* tetragonal CsO2 (I4/mmm), +2.4% biaxial strain in the (001) plane, other dimensions held: r2SCAN (remark: without LO-TO splitting) highest zone-center phonon frequency 1193 cm-1; vs expt.: unstrained CsO2 (I4/mmm): highest zone-centre phonon 1136 cm⁻¹ (single crystal, Raman)
* Pu2C3-type C3Y2, ε = +2.4% along [001], all other strain components zero: PET-OMat-S (machine-learned potential) energy relative to the unstrained cell 5.592 meV/atom, uniaxial stress, positive in tension 5.142 GPa
* lanthanum oxide (La4O3) (I4/mmm): MACE-MPA-0 (machine-learned potential) lowest optical phonon at the zone centre (negative if imaginary) 89.17 cm⁻¹
* ordered Ba0.75Ca0.25Te0.5Se0.5 (Imm2): PET-MAD-S 1.6 (machine-learned potential) shear modulus (Hill average) 22.09 GPa, Young's modulus (Hill average) 55.23 GPa, highest zone-centre vibration of the computed cell 175.5 cm⁻¹, energy relative to the Cmmm order -25.55 meV/atom, Poisson's ratio (Hill average) 0.250, longitudinal speed of sound in a polycrystal 3.708 km/s
* Ag-Sn compound Ag8Sn (I4/mmm): GFN1-xTB (tight binding) elastic constant C44 35.71 GPa, Poisson's ratio (Hill average) 0.397, longitudinal speed of sound in a polycrystal 4.089 km/s, transverse speed of sound in a polycrystal 1.690 km/s, elastic Debye temperature 215.9 K
* 1T-TiS2 (P-3m1), -2% uniaxial strain along [0001]: HSE06+D3(BJ) calculated band gap 0.57 eV; vs expt.: unstrained TiS2 (1T, P-3m1): band gap 0.17 eV
* lead manganese zinc fluoride (PbMnZnF6) (P312): PBEsol lattice constant a 5.456 Å, lattice constant c 5.182 Å, density 5.487 g/cm³, mean distance to the nearest neighbour 2.097 Å
* barium lutetium iron oxide (BaLuFe2O5) (P4/mmm): PBEsol+SOC net magnetic moment 0.76 μB/atom
* Ba-Cd-Ir-Zn compound BaCdIrZn6 (P3m1): BLYP density of states within about 0.2 eV of the Fermi level 0.410 states/eV per atom
* AsFCl2 (Cm), at 2 GPa: r²SCAN+D3(BJ) (remark: doubtful: it relaxed to a cell whose proportions differ from the given one's by over 8%) mean electron effective mass 0.87 m_e
* Mg-Zr-Pd-Hg compound MgZrPdHg (F-43m): HSE06 formation energy -0.54 eV/atom
* MgCdZn2S4 (I-42m), +1.5% biaxial strain in the (001) plane: HSE06 volume 22.2 Å³/atom
* Mg2N4SiTi (Pmc21): HSE06 density 3.310 g/cm³, mean distance to the nearest neighbour 1.859 Å, lattice constant a 6.396 Å, lattice constant b 5.703 Å, lattice constant c 4.967 Å
* Co-Rh-Ni-Al compound Co4RhNiAl6 (Imm2), uniaxial strain ε = +1% along [001]: PBEsol lattice constant a 4.051 Å, lattice constant b 5.673 Å, lattice constant c 12.27 Å, density 6.587 g/cm³, mean distance to the nearest neighbour 2.456 Å, shortest distance from Rh to its first shell of neighbours 2.499 Å
* WMoSSe2Te (P3m1), -1% biaxial strain in the (0001) plane: BEEF-vdW energy relative to the unstrained cell 2.943 meV/atom, mean in-plane stress, positive in tension -2.000 GPa
* TiRuPtZn (F-43m): OFR2 density of states within about 0.4 eV of the Fermi level 0.203 states/eV per atom
* AsCuSe4 (I41md): PBEsol calculated band gap 0.00 eV
* copper mercury germanide (Cu9Hg2Ge) (P4/mmm): HSE06 lowest optical phonon at the zone centre (negative if imaginary) 60.89 cm⁻¹
* silver copper gallium telluride (AgCu2GaTe4) (I-42m): SevenNet-0 (machine-learned potential) volume 28.4 Å³/atom
* ordered GeTe0.75Se0.25 (Pm-3m): HSE06 volume 25.5 Å³/atom
* B2Mn2Sn (Cmmm): PET-OMat-S (machine-learned potential) volume 10.9 Å³/atom
* SrLiZnAs2 (I-4m2): LDA (remark: doubtful: it includes the strain energy of another functional's geometry) formation energy -0.78 eV/atom
* rubidium sodium zinc sulfide (RbNaZnS2) (C2/c): PBEsol mean electron effective mass 0.26 m_e
* niobium nickel silicide (NbNiSi3) (Cmmm): r2SCAN density of states within about 0.2 eV of the Fermi level 0.474 states/eV per atom